First-principles data

| Compound | Symmetry | System | Theory | Remark | Result | measured |
|---|---|---|---|---|---|---|
| Mo2S3Te | P21/m | - | PBE+D3(BJ) | - | cell parameter a 5.562 Å; cell parameter along the b axis 3.231 Å; c 12.77 Å; mass density 6.022 g/cm³; mean distance to the closest neighbouring atom 2.448 Å; angle between the a and c axes of the conventional cell 92.15 degrees | - |
| Ga2TeSe | - | ultrathin sheet | HSE06 hybrid DFT | doubtful | conduction band minimum below the vacuum level 3.67 eV | - |
| SnSSe | P3m1 | ultrathin sheet, N = 2 layers | RPBE+D3 | - | conduction band minimum below the vacuum level 5.18 eV | - |
| diiron boride(101) surface | I4/mcm | film 4.8 angstroms in thickness | DFT (PBEsol) | - | mean density of states in a window of roughly ±0.2 eV centred on EF 0.830 states/eV per atom; spin polarization near EF -46.91 %; largest local magnetic moment (spin contribution) 2.388 μ_B | - |
| MnZnS2 | P3m1 | Fe_Mn, 1 of 9 replaced | DFT (PBEsol) | not the ground state; doubtful: the moment doesn't fit the electron count, so bands are partly filled on this k-mesh | net spin magnetisation per cell 43.34 μ_B; largest local magnetic moment (spin contribution) 4.138 μ_B | - |
| Ti4MoN5 | C2/m | V_N⁰ (next to 2 Mo and 4 Ti), simulation box of 30 atoms | DFT (PBEsol) | - | mean density of states in a window of roughly ±0.4 eV centred on EF 0.400 states/eV per atom | - |
| SnSi2GeO8 | P2 | - | DFT (PBEsol) | - | computed bandgap energy 2.84 eV | - |
| Hg2PbSnS4 | Cmmm | - | HSE06 hybrid DFT | - | computed bandgap energy 0.00 eV | - |
| W2MoS3Se3 | Cm | sheet, 2 layers | PBE+D3(BJ) | doubtful | conduction band minimum below the vacuum level 4.03 eV | - |
| PtNi3(100) surface | C2/m | film 8.5 angstroms in thickness | DFT-LDA | - | mean density of states in a window of roughly ±0.2 eV centred on EF 1.792 states/eV per atom; spin polarization near EF -74.84 %; largest local magnetic moment (spin contribution) 0.741 μ_B | - |
| GaAs | P63/mmc | (11-20) surface, 7.5 Å film | DFT (PBE) | - | mean distance to the closest neighbouring atom 2.657 Å; separation of the film's two opposite outermost atomic planes 7.006 Å; smallest interatomic separation 2.656 Å | - |
| rutile titanium dioxide(100) surface | P42/mnm | film 4.6 angstroms in thickness | DFT (PBE) | - | ionisation energy 7.96 eV | TiO2 (P42/mnm): ionisation energy = 7.57 eV (single crystal, (001) face, UPS work function plus XPS valence-band edge) |